Simulation summary

formula & space group & system & method & result & observed \\
\hline
Rb2HfClBr5 & I4mm & S substituting for Br (5-fold site), 1 in 20 & HSE06 & calculated widest DOS gap near the Fermi level E$_{F}$ 2.194 eV; calculated E$_{LUMO}$ − E$_{HOMO}$ 2.194 eV; total spin moment m$_{s}$ of the cell 1 μ_B; maximum local spin moment 0.597 μ_B & - \\
KLaGeS$_{4}$ & P2$_{1}$ & - & PBEsol0 & calculated widest DOS gap near the Fermi level E$_{F}$ 4.147 eV; calculated E$_{LUMO}$ − E$_{HOMO}$ 4.147 eV & band gap = 3.4 eV (monoclinic) \\
KAuCdSe2 & P-1 & - & LDA & calculated widest DOS gap near the Fermi level E$_{F}$ 1.591 eV; calculated E$_{LUMO}$ − E$_{HOMO}$ 1.591 eV & - \\
GaAl$_{4}$As$_{3}$Sb$_{2}$ & I$\bar{4}$m2 & - & r2SCAN & calculated widest DOS gap near the Fermi level E$_{F}$ 1.265 eV; calculated E$_{LUMO}$ − E$_{HOMO}$ 1.265 eV & - \\
In$_{4}$Ga$_{3}$As$_{7}$ & P1 & neutral In vacancy defect (site 3 of 4), 28-atom cell & HSE06 & calculated widest DOS gap near the Fermi level E$_{F}$ 0.445 eV; calculated E$_{LUMO}$ − E$_{HOMO}$ 0.000 eV & - \\
zinc orthosilicate-V & Imma & - & r2SCAN0 & calculated widest DOS gap near the Fermi level E$_{F}$ 5.550 eV; calculated E$_{LUMO}$ − E$_{HOMO}$ 5.550 eV & Zn2SiO4 (willemite, R-3): band gap = 5.4 eV \\
Zn2GeSi2O8 & C2/m & Sb substituting for Si, 10% Sb & PBEsol & calculated widest DOS gap near the Fermi level E$_{F}$ 1.557 eV; calculated E$_{LUMO}$ − E$_{HOMO}$ 0.165 eV & - \\
AgCd2AlTe4 & I-42m & Bi substituting for Te, 1 in 16 & DD-RSH-CAM & calculated widest DOS gap near the Fermi level E$_{F}$ 0.696 eV; calculated E$_{LUMO}$ − E$_{HOMO}$ 0.296 eV; total spin moment m$_{s}$ of the cell 1 μ_B; maximum local spin moment 0.315 μ_B & - \\
barium dibromide & P31m & neutral Br vacancy defect (11-fold site), 27-atom cell & HSE06 & calculated widest DOS gap near the Fermi level E$_{F}$ 4.074 eV; calculated E$_{LUMO}$ − E$_{HOMO}$ 0.489 eV; total spin moment m$_{s}$ of the cell 1 μ_B; maximum local spin moment 0.015 μ_B & - \\
Zn$_{4}$SeTe$_{3}$ & P$\bar{4}$3m & P dopant on a Se site, 1 in 4 & r2SCAN+D3(BJ) & calculated widest DOS gap near the Fermi level E$_{F}$ 1.690 eV; calculated E$_{LUMO}$ − E$_{HOMO}$ 0.000 eV & - \\
Cd2HgZnS4 & Pmm2 & neutral Cd vacancy, 32-atom cell & r2SCAN & calculated widest DOS gap near the Fermi level E$_{F}$ 1.310 eV; calculated E$_{LUMO}$ − E$_{HOMO}$ 0.000 eV & - \\
Ca3SiO & Imma & Bi substituting for Si, 1 in 8 & HSE06 & calculated widest DOS gap near the Fermi level E$_{F}$ 0.537 eV; calculated E$_{LUMO}$ − E$_{HOMO}$ 0.000 eV & undoped Ca3SiO (Imma): band gap = 0.87 eV (powder, diffuse reflectance) \\